[r2SCAN-L] CdSn₂Se₂Te in P3m1, -3% isotropic strain within the (0001) plane: mean atomic volume = 27 A^3/atom
[PBEsol] MgZn₄S₃Te₂ in Cm: mean atomic volume = 23 A^3/atom
[PET-MAD-S 1.6 (machine-learned potential)] Na2ThSnS4 in P2/m: mean atomic volume = 24 A^3/atom
[r2SCAN] CuSbS in Pmn2₁: mean atomic volume = 20 A^3/atom
[LDA] In₂Ga₂SSe₃ in R3m: mean atomic volume = 25 A^3/atom
[LDA] TiV2Ga4 in I4/mmm: mean atomic volume = 14 A^3/atom
[rev-vdW-DF2] Sn2Ge2SSe3 in Pm: mean atomic volume = 26 A^3/atom
[PET-MAD-S 1.6 (machine-learned potential)] ZnS in P3m1: mean atomic volume = 20 A^3/atom; vs lab value: ZnS (10-layer polytype, P63mc): volume = 19.76 Å³/atom (diffraction)
[BEEF-vdW] BaSrTlTaO₆ in F4̄3m: mean atomic volume = 15 A^3/atom
[HSE06] WMoSi₂C₄ in P3m1, uniaxially strained by +2% along [0001]: mean atomic volume = 11 A^3/atom
[optB88-vdW] SrCaAs2 in P-6m2: mean atomic volume = 29 A^3/atom
[MEAM (force field)] delta-Al₃Ni₂, uniaxially strained by -3% along [112̄0]: mean atomic volume = 14 A^3/atom
[r2SCAN] RhPdCuAl in F4̄3m, +3% isotropic strain within the (111) plane: mean atomic volume = 14 A^3/atom
[optB88-vdW] Pb₃GeS₃Se in R3m: mean atomic volume = 26 A^3/atom
[OFR2] MgLaAgSi₂ in F222: mean atomic volume = 20 A^3/atom
[PBEsol] Nb₅Mo₃ in P4/mmm, -2% isotropic strain within the (100) plane: mean atomic volume = 16 A^3/atom
[r2SCAN] CuAgGaAlO₄ in I4̄: mean atomic volume = 12 A^3/atom
[PBEsol] SrCaPt3Zn in R3m, -1.5% uniaxial strain along [1-100]: mean atomic volume = 19 A^3/atom
[r2SCAN+rVV10] TiMoPtCu in Pmmm: mean atomic volume = 14 A^3/atom
[SCAN] LiZrPdAl in F4̄3m: mean atomic volume = 16 A^3/atom
[r2SCAN] LaCu₄In in F4̄3m: mean atomic volume = 17 A^3/atom
[Stillinger-Weber (force field)] Hg4Zn2S3Se3 in P3m1: mean atomic volume = 25 A^3/atom
[PBEsol] La2PtNiN in P4/mmm: mean atomic volume = 19 A^3/atom
[LDA] BaZnGa₂Al in I4̄m2, uniaxially strained by +1% along [001]: mean atomic volume = 21 A^3/atom
[vdW-DF3-opt2] Mg2Si in Fm-3m, -1% uniaxial strain along [111]: mean atomic volume = 21 A^3/atom; vs lab value: unstrained Mg2Si (Fm-3m): volume = 21.34 Å³/atom (diffraction)
[PBEsol] VIr₂Zn in P4/mmm, under an applied pressure of 2 GPa: mean atomic volume = 13 A^3/atom
[PET-OMat-S (machine-learned potential)] InNbCu₄ in F4̄3m: mean atomic volume = 14 A^3/atom
[HSE06] Ge₃Si₂ in Imm2: mean atomic volume = 22 A^3/atom
[r2SCAN+D3(BJ)] ZrAuCl₆ in P1̄: mean atomic volume = 25 A^3/atom
[LDA] skippenite (Bi₂Se₂Te) in R3̄m: mean atomic volume = 29 A^3/atom; vs lab value: volume = 29.43 Å³/atom (diffraction)
[PET-MAD-S 1.6 (machine-learned potential)] chalcopyrite CdGeP2 in I-42d: mean atomic volume = 23 A^3/atom; vs lab value: volume = 22.15 Å³/atom (diffraction)
[PET-MAD-S 1.6 (machine-learned potential)] Cs₅H₃F₂ in C2/m, -2.4% isotropic strain within the (001) plane: mean atomic volume = 29 A^3/atom